How well do first-principles methods describe Ca3Al3NbSi2O14 (P321)?

Static dielectric constant. Calculations give 18.33 with GGA-PBEsol and 15 with r²SCAN. In the lab it is 17.7 (single crystal, along c, resonance method) and 13.28 (single crystal, in the basal plane, resonance method).